Computed values

[PBEsol+SOC] α-V2O5 (space group Pmmn), P substituting for O (2-fold site), 10% P: total spin moment per cell = 1 μB, maximum atom-resolved spin moment = 0.387 μB, maximum absolute site-resolved orbital moment m_orb = 0.001 μB
[GGA-PBEsol] Fe2Co (space group I4/mmm): atomic volume = 11.0 A^3/atom
[TPSS] V2FeS4 (space group C2/m): density of electronic states g(E) within roughly 0.4 eV on either side of the Fermi level = 0.752 states/eV per atom, DOS spin polarization near E_F = -5.99 %, maximum atom-resolved spin moment = 2.346 μB
[HSE] Ba4CaAl5Sn (space group P-6m2), neutral Ba-site vacancy (VBa) (14-fold site), 33-atom host supercell, chemical potentials taken from the elemental phases (remark: doubtful: it includes the strain energy of another functional's geometry): ΔE_f = 1.77 eV
[MS-B86bl] PdAg5 (space group Cmmm): density of electronic states g(E) within roughly 0.4 eV on either side of the Fermi level = 0.277 states/eV per atom
[r²SCAN+SOC] HfZr2Pd (space group P4/mmm), neutral Hf interstitial, 32-atom cell, from the pure elements (remark: doubtful: it includes the strain energy of another functional's geometry): ΔE_f = 3.94 eV
[HSE] VPd7(100) slab (space group I4/mmm), slab thickness = 3.9 Å: computed energy gap = 0.00 eV
[HSE12+SOC] ordered In0.6Al0.4P (space group C2/m): computed energy gap = 0.00 eV; vs observed: In0.6Al0.4P (alloy, P63mc): band gap = 2.23 eV (nanostructure, 300 K, photoluminescence)
[GGA-PBEsol] ordered LaAl0.25Ga0.75O3 (space group P-1): transverse sound velocity v_t of the polycrystalline aggregate = 3.529 km/s, Debye temperature from elastic constants = 519.0 K
[r²SCAN+D3(BJ)] LaHBr2 (space group P63/mmc), sheet, 3 layers: conduction band minimum below the vacuum level = 3.13 eV
[rev-vdW-DF2] LaRhSb2 (space group P4/nmm): density of electronic states g(E) within roughly 0.2 eV on either side of the Fermi level = 0.746 states/eV per atom
[r²SCAN+D3(BJ)] ordered In0.5Ga0.5Se (space group P3m1), two-dimensional structure, 3-layer (remark: doubtful): IP = 5.56 eV